Simulation summary

HSE06@PBE predicts that defect chalcopyrite ZnGa2Te4 in No. 82 has a calculated smallest valence-to-conduction band gap at the same k-point of 1.862 eV. Experiment gives it a band gap of 1.35 eV (defect chalcopyrite, 298 K).

GGA-PBE predicts that CuSn4 in No. 68 ((001) in-plane biaxial strain of -1%) has a unit-cell edge length a of 6.386 Å, a lattice constant b of 11.78 Å, a unit-cell edge length c of 6.435 Å, a crystallographic density Dx of 7.387 g/cm^3, a mean NN distance of 2.791 Å and a shortest Sn–X distance (X in the first shell) of 2.791 Å.

GGA-PBEsol predicts that AgPbAs in No. 131 (remark: without LO-TO splitting) has an ω_max(Γ) of 281 cm⁻¹.

HSE06@PBE predicts that stishovite (SiO2) (+3% axial strain in the [100] direction) has a calculated bandgap energy of 7.39 eV. In the lab, unstrained SiO2 (P42/mnm) shows an optical gap of 8.75 eV (single crystal, 290 K, optical absorption threshold).

GGA-PBE predicts that a two-dimensional (2D) nanosheet of Sb4SeTe5 has an ionization potential (IP) of 4.97 eV.

PBEsol+U gives CaPbHfTiO6 in P-42c (remark: doubtful) a reciprocal of the direction-averaged inverse hole effective mass of 1.177 m_e.

GGA-PBEsol gives MgPb3ZnTe5 in No. 8 a mean distance d_avg of the 4 nearest atoms from the Pb site of 3.151 Å.

MACE-MPA-0+D3(BJ) (machine-learned potential) predicts that SnSb2O6 in R3 has a frequency of the lowest Γ-point optical mode (negative values denote imaginary frequencies) of 88.96 cm⁻¹.